First-principles data

Compound	Symmetry	Case	Functional	Atomic volume [A^3/atom]	experimental value
hexagonal ZrN	P6̄2m, #189	-	r2SCAN-L	13.2	ZrN (Fm-3m): volume = 11.99 Å³/atom (diffraction)
Ca3Y	Pm-3m	-	HSE12	40.7	-
cubic perovskite BaZrO₃	-	-	MACE-MPA-0 (machine-learned potential)	15.4	volume = 14.73 Å³/atom (diffraction)
trigonal Sn₂Ge₉Pb	P3m1, #156	-	N12	26.4	-
cubic Li₃SO₄F	P4̄3m, #215	-	HSE06	10.2	-
tetragonal NbNi₄Al₅	P4/mmm, #123	-	SCAN	12.6	-
rhombohedral NaCuAl₂O₄	R3̄m, #166	2/2 SL	SevenNet-0 (machine-learned potential)	9.6	-
rhombohedral BiSbSeTe₂	R3̄m, #166	-	LDA	30.3	-
tetragonal GaB₂N₂P	I4̄m2, #119	-	PBEsol	9.5	-
tetragonal BaCuSn₃	I4mm, #107	-	PET-OMat-S (machine-learned potential)	27.6	-
trigonal Ga₇AlN₅As₃	P3m1, #156	-4.5% isotropic strain within the (0001) plane	HSEsol	13.7	-
TiHf3Mo2C3	P3m1	-	r2SCAN	14.4	-
monoclinic ZrTi₃N₄O₂	Cm, #8	-	PBEsol	11.4	-
orthorhombic CsCaCuSe₂	Cmme, #67	-	HSE06	34.6	-
Z-phase TaCrN	-	+0.75% isotropic strain within the (001) plane	HSE06	11.0	-
ScInGaN3	P3m1	-0.75% uniaxial strain along [0001]	PBEsol	11.0	-